First-principles data

hcp hafnium in P63/mmc, No. 194 / PBEsol / length of lattice vector a: 3.156 Å / unit-cell edge length c: 4.989 Å / crystal density: 13.78 g cm⁻³ / average nearest-neighbor distance: 3.089 Å / average nearest-neighbor distance around Hf (CN = 12): 3.123 Å [measured: a = 3.195, c = 5.051 Å (hcp), density = 13.3 g/cm³ (hcp, 298 K)]
lithium bifluoride (LiHF2) in R-3m, No. 166 / HSE06@PBE / computed bandgap energy: 10.5 eV
Pt2Si in I4/mmm / r2SCAN / product of resistivity and electron mean free path in the ab plane: 16.96 10⁻¹⁶ Ω m² / (ρλ)_c: 6.288 10⁻¹⁶ Ω m²
cubic rhenium trioxide in Pm-3m, No. 221, (111) biaxial strain, ε = -3% / r2SCAN / atomic volume: 13 A^3/atom [measured: unstrained ReO3 (Pm-3m): volume = 13.02 Å³/atom (diffraction)]
Ge3C in P-4m2, No. 115 / PBE (remark: without LO-TO splitting) / highest-frequency Γ mode without LO–TO splitting: 540 cm-1
MgRu2 in Fd-3m, No. 227 / MACE-MPA-0 (machine-learned potential) / atomic volume: 16 A^3/atom
VNbCB in P3m1, No. 156 / r2SCAN / phonon-induced electrical resistivity parallel to the basal plane at room temperature: 14.64 μΩ cm / c-axis electron-phonon resistivity at room temperature: 12.03 μΩ cm / λ_ep: 0.534 / 300 K electron mean free path: 6.383 nm
B2AsSb in R3m / PBE / electron band mass: 0.30 m_0
LaZn3 in Pm-3m, No. 221 / rev-vdW-DF2 (remark: without LO-TO splitting) / highest-frequency Γ mode without LO–TO splitting: 148 cm-1
AlScIn2N4 in R3m, No. 160 / PBEsol / crystal density: 6.647 g cm⁻³ / average nearest-neighbor distance: 2.210 Å / length of lattice vector a: 3.163 Å / unit-cell edge length c: 30.93 Å / average distance from the Al site to its 6 nearest neighbors: 2.136 Å
AgCuAl in P3m1, No. 156 / AM05 / atomic volume: 15 A^3/atom
rubidium superoxide (RbO2) in I4/mmm, No. 139 / MACE-MPA-0 (machine-learned potential) / formation energy: -1.0 eV per atom [measured: RbO2 (CaC2 type, I4/mmm): formation enthalpy = -288 kJ/mol]
AlB2-type niobium diboride in P6/mmm, No. 191 / r2SCAN / atomic volume: 9 A^3/atom
wurtzite zinc oxide in P63mc, No. 186, (0001) biaxial strain, ε = -0.8% / WC / atomic volume: 12 A^3/atom [measured: unstrained ZnO (P63mc): volume = 11.90 Å³/atom (298 K, diffraction)]
AgAl in I41/amd, No. 141 / r2SCAN / atomic volume: 16 A^3/atom [measured: AgAl (R-3m): volume = 17.18 Å³/atom (diffraction)]
defect chalcopyrite zinc gallium selenide in I-4, No. 82 / LDA / computed bandgap energy: 1.4 eV [measured: band gap = 2.2 eV (defect chalcopyrite, 298 K, approximate)]